Task: estimate the PET-OMat-S (machine-learned potential) result for the Fe-Ir-Ga compound FeIr3Ga4 (Im-3m).
Answer: atomic volume 14 Å³ per atom

Q: What does SevenNet-0 (machine-learned potential) give for ordered Hf2.5Zr0.5N (C2)?
A: The atomic volume is 18 Å³ per atom.

Task: estimate the rev-vdW-DF2 result for Ga7AlTeSe7 (P3m1) (under an applied pressure of 2 GPa).
Answer: atomic volume 24 Å³ per atom

Task: estimate the DFT (PBEsol) result for Zn4Se2STe (I-42m).
Answer: atomic volume 23 Å³ per atom

Q: What does WC give for FeAuSb4 (P2/m) (+1.5% biaxial strain in the (001) plane)?
A: The atomic volume is 23 Å³ per atom.

Task: estimate the MACE-MPA-0+D3(BJ) (machine-learned potential) result for C7H5Br2NO2 (P-1) (under an applied pressure of 3 GPa).
Answer: atomic volume 11 Å³ per atom
In the lab, C7H5Br2NO2 (P-1) at ambient pressure shows a volume of 12.35 Å³/atom (293 K, diffraction).

Task: estimate the DFT (r2SCAN) result for the Sr-Ca-Mg-Al compound SrCaMgAl7 (P-4m2) (under an applied pressure of 2 GPa).
Answer: atomic volume 21 Å³ per atom

Q: What does DFT (r2SCAN) give for the Hf-Pd compound Hf3Pd5 (P4/mmm)?
A: The atomic volume is 17 Å³ per atom.

Q: What does DFT (LDA) give for InSbSSe2 (P3m1) (-0.5% strain applied along the [11-20] axis)?
A: The atomic volume is 24 Å³ per atom.

Q: What does DFT (PBEsol) give for La4GeAsSe2 (P2/m)?
A: The atomic volume is 28 Å³ per atom.

Task: estimate the DFT (PBEsol) result for the Hf-Fe-Rh-In compound HfFeRhIn (P4_2/mmc).
Answer: atomic volume 15 Å³ per atom

Q: What does SOGGA give for Sc6AsN5 (P31m) ((0001) in-plane biaxial strain of -0.5%)?
A: The atomic volume is 15 Å³ per atom.

Q: What does SevenNet-0 (machine-learned potential) give for manganese cobalt germanide (MnCo2Ge) (Fm-3m) ((111) in-plane biaxial strain of +2%)?
A: The atomic volume is 12 Å³ per atom.

Q: What does r²SCAN+D3(BJ) give for C4H8N2O2Se (P-1) (-3% strain applied along the [010] axis)?
A: The atomic volume is 10 Å³ per atom.

Q: What does PET-OMat-S (machine-learned potential) give for copper manganese oxide (CuMnO2) (P-1) (-1% strain applied along the [100] axis)?
A: The atomic volume is 12 Å³ per atom.
As measured, unstrained CuMnO2 (C2/m) has a volume of 11.38 Å³/atom (diffraction).

Q: What does PET-OMat-S (machine-learned potential) give for the Pt-Pd-Ni compound Pt3PdNi4 (Pmm2)?
A: The atomic volume is 13 Å³ per atom.

Task: estimate the DFT (r2SCAN) result for the Ta-Nb-Mo compound TaNb2Mo13 (P4/mmm).
Answer: atomic volume 16 Å³ per atom

Task: estimate the MACE-MPA-0 (machine-learned potential) result for LuFeGe2 (Cmcm) (-1.5% biaxial strain in the (001) plane).
Answer: atomic volume 18 Å³ per atom

Task: estimate the DFT (LDA) result for Zr3Ir2PdGaAl2 (Amm2).
Answer: atomic volume 17 Å³ per atom

Task: estimate the r²SCAN+D3(BJ)-ATM result for the Sc-Pt-Au-Al compound ScPtAuAl (F-43m).
Answer: atomic volume 17 Å³ per atom

Task: estimate the DFT (PBEsol) result for lead mercury telluride (Pb3HgTe4) (P-43m).
Answer: atomic volume 43 Å³ per atom

Task: estimate the DFT (PBEsol) result for the Mo-Co-Ni compound Mo3Co2Ni (P-6m2).
Answer: atomic volume 13 Å³ per atom

Q: What does DFT (LDA) give for the Ti-V-Mo compound TiV2Mo (Fm-3m)?
A: The atomic volume is 14 Å³ per atom.

Q: What does DFT (PBEsol) give for magnesium cobalt platinum boride (MgCoPt2B) (P4/mmm)?
A: The atomic volume is 13 Å³ per atom.

Q: What does hybrid DFT (HSE06) give for lanthanum scandium copper oxide (LaScCu2O4) (P-3m1)?
A: The atomic volume is 16 Å³ per atom.

Q: What does rVV10 give for C12H8N2O4 (P-1)?
A: The atomic volume is 9 Å³ per atom.
Experimentally, it has a volume of 9.78 Å³/atom (298 K, diffraction).

Task: estimate the PET-MAD-S 1.6 (machine-learned potential) result for CaTcF6 (R-3) (-1% biaxial strain in the (0001) plane).
Answer: atomic volume 18 Å³ per atom

Task: estimate the AM05 result for TlLiZnS2 (I-4m2).
Answer: atomic volume 20 Å³ per atom

Task: estimate the MACE-MPA-0+D3(BJ) (machine-learned potential) result for ilmenite-type ZnSiO3 (R-3) (+1.2% uniaxial strain along [0001]).
Answer: atomic volume 9 Å³ per atom
When unstrained ZnSiO3 (C2/c) is measured, the volume is 11.05 Å³/atom (diffraction).

Q: What does DFT (r2SCAN) give for C4H12I4N2 (P-1) (under an applied pressure of 1.5 GPa)?
A: The atomic volume is 14 Å³ per atom.
In the lab, C4H12I4N2 (P-1) at ambient pressure shows a volume of 14.74 Å³/atom (295 K, diffraction).

Task: estimate the PET-OMat-S (machine-learned potential) result for Fe3C (R-3c).
Answer: atomic volume 10 Å³ per atom
In experiments on Fe3C (Pnma), the volume is 9.69 Å³/atom (280 K, diffraction).

Q: What does SCAN give for Na2BeGeP2 (P3m1)?
A: The atomic volume is 19 Å³ per atom.